Calculated properties

SrLaGaO4 (I4mm, tetragonal)
functional: DFT (PBE)
reciprocal of the direction-averaged inverse hole effective mass: 2.211 m0

H4AsF (P63mc, hexagonal)
functional: r2SCAN+D4
cell volume per atom: 26.5 Å³/atom

cuprite-type Ag2O (Pn-3m, cubic)
functional: DFT (PBE)
longitudinal sound velocity vl (polycrystalline): 3.225 km/s
vt (polycrystal): 0.480 km/s
Debye temperature derived from elastic moduli: 61.57 K
experimental value: Debye temperature 90 K

LaYV2O6 (P4/mmm, tetragonal)
functional: DFT (PBEsol)
remark: doubtful: it includes the strain energy of another functional's geometry
formation energy per atom: -3.08 eV atom⁻¹

PbRe2O6 (R-3m)
functional: DFT (PBE)
average DOS within approximately ±0.4 eV of the Fermi level: 0.411 states/eV per atom

AuZn2 (I4/mmm, tetragonal), +2.25% [110] uniaxial strain, lateral dimensions fixed
functional: DFT (PBEsol)
average DOS within approximately ±0.2 eV of the Fermi level: 0.269 states/eV per atom
average Fermi velocity: 11.89 10⁵ m/s
σ (uniaxial, tension positive): 3.214 GPa

HfSiO4 (I41/amd, tetragonal), [110]–[001] shear strain: +1.5%
functional: DFT-LDA
calculated smallest valence-to-conduction band gap at the same k-point: 5.682 eV

ScInO3 (R32)
functional: DFT (PBE)
calculated VBM–CBM gap: 2.96 eV

BaPb2P2 (P-3m1)
functional: DFT (PBEsol)
single-crystal elastic constant C44: 9.62 GPa
ν (Hill average): 0.296
longitudinal sound velocity vl (polycrystalline): 2.793 km/s
vt (polycrystal): 1.503 km/s
Debye temperature derived from elastic moduli: 160.8 K

ordered In0.5Al0.5YN2 (P3m1, trigonal), 30% unlike-species pairs, P3m1 ordering
functional: DFT (PBEsol)
formation energy per atom: -1.05 eV atom⁻¹

ordered Hf0.5Zr0.5C (R-3m, rhombohedral), +2% equibiaxial strain in (0001), other strain components zero
functional: DFT (PBEsol)
wavenumber of the lowest-lying optical phonon at the Brillouin zone centre (negative if imaginary): 154.1 cm^-1

VAl (P-6m2, hexagonal), at the lattice parameters of TiAl
functional: PET-OMat-S (machine-learned potential)
wavenumber of the lowest-lying optical phonon at the Brillouin zone centre (negative if imaginary): 179.5 cm^-1

ordered InP0.5Sb0.5 (R3m, rhombohedral), pressure: 2 GPa
functional: DFT (PBEsol)
cell parameter a: 4.324 Å
c-axis lattice parameter: 21.34 Å
calculated density: 5.512 g/cc
average nearest-neighbour interatomic distance: 2.590 Å

TaGeC2 (P3m1)
functional: DFT (r2SCAN)
average DOS within approximately ±0.4 eV of the Fermi level: 0.167 states/eV per atom

Hf3TiCN3 (P4mm, tetragonal), (110) plane strained biaxially by -1%
functional: rev-vdW-DF2
average DOS within approximately ±0.2 eV of the Fermi level: 0.307 states/eV per atom

AuAlO2 (P3m1, trigonal)
functional: LAK
remark: doubtful
average DOS within approximately ±0.2 eV of the Fermi level: 0.444 states/eV per atom

CdSnAs2 (P-4m2)
functional: revPBE
cell volume per atom: 30.6 Å³/atom

WMoN2 (P-3m1), -1.5% uniaxial strain along [1-100]
functional: DFT (PBE)
cell parameter a: 2.827 Å
c-axis lattice parameter: 5.771 Å
calculated density: 12.67 g/cc
average nearest-neighbour interatomic distance: 2.180 Å
shortest Mo–neighbor distance in the first coordination shell: 2.186 Å
d_max from Mo to its first coordination shell: 2.191 Å

NbWS4, sheet, isotropic in-plane strain of +4%
functional: PET-MAD-S 1.6 (machine-learned potential)
E_strain: 42.19 meV atom⁻¹
mean in-plane 2D stress (positive = tensile): 5.171 N/m

TiSiC2 (P3m1, trigonal), (0001) plane strained biaxially by -1.5%
functional: DFT (PBEsol)
calculated smallest valence-to-conduction band gap at the same k-point: 1.264 eV

Ge2Si (I-4m2), +1% biaxial strain in the (001) plane
functional: DFT (r2SCAN)
cell parameter a: 3.991 Å
c-axis lattice parameter: 16.62 Å
calculated density: 4.349 g/cc
average nearest-neighbour interatomic distance: 2.422 Å
shortest Ge–neighbor distance in the first coordination shell: 2.415 Å
d_max from Ge to its first coordination shell: 2.453 Å

rhombohedral MoSe2
functional: GFN1-xTB (tight binding)
remark: doubtful: it relaxed to a cell whose proportions differ from the given one's by over 8%; without LO-TO splitting
top zone-centre optical mode: 290 cm^-1
experimental value: MoSe2 (bilayer, P63/mmc): highest zone-centre phonon 354 cm⁻¹ (few layers, 2 layers, 4 K, near-resonant Raman)

ordered Mg0.5Zn0.5O (Cm, monoclinic), pressure: 3 GPa
functional: MACE-MPA-0 (machine-learned potential)
cell volume per atom: 12.0 Å³/atom

tetragonal WSi2 (I4/mmm), -1.2% uniaxial strain along [110]
functional: PET-OMAD-S (machine-learned potential)
remark: without LO-TO splitting
top zone-centre optical mode: 424 cm^-1
experimental value: WSi2 (I4/mmm): highest zone-centre phonon 450 cm⁻¹ (film, Raman scattering)

YCrO3 (R-3c, rhombohedral)
functional: DFT-LDA
calculated smallest valence-to-conduction band gap at the same k-point: 1.289 eV

perovskite CsCaCl3, (110) plane strained biaxially by -3%
functional: DFT (PBE)
E_strain: 8.911 meV atom⁻¹
mean in-plane stress (negative in compression): -1.535 GPa

La2MnCoPb2 (P-4m2)
functional: WC
N(EF): 0.918 states/eV per atom
DOS spin polarization near EF: -9.36 %
maximum site-projected spin moment: 3.527 Bohr magnetons

LaNi2 (Fd-3m, cubic), at the lattice parameters of ZrNi2
functional: DFT (PBE)
average DOS within approximately ±0.2 eV of the Fermi level: 0.625 states/eV per atom
maximum site-projected spin moment: 0.000 Bohr magnetons

Na2CaNI (P4/mmm, tetragonal), +1.5% [100] uniaxial strain
functional: PBE+D2
cell volume per atom: 22.0 Å³/atom

In3Ga2AlAs6 (P3m1, trigonal)
functional: DFT (PBEsol)
G_VRH: 30.77 GPa
Young's modulus E in the Hill approximation: 79.01 GPa
single-crystal elastic constant C11: 104.0 GPa
single-crystal elastic constant C12: 43.11 GPa
single-crystal elastic constant C13: 31.79 GPa
single-crystal elastic constant C33: 128.1 GPa

VW2MoSi8 (Cmmm, orthorhombic)
functional: PET-OMat-S (machine-learned potential)
B0: 200 GPa

Ta2MoN3 (P-6)
functional: DFT (PBE)
average DOS within approximately ±0.2 eV of the Fermi level: 0.439 states/eV per atom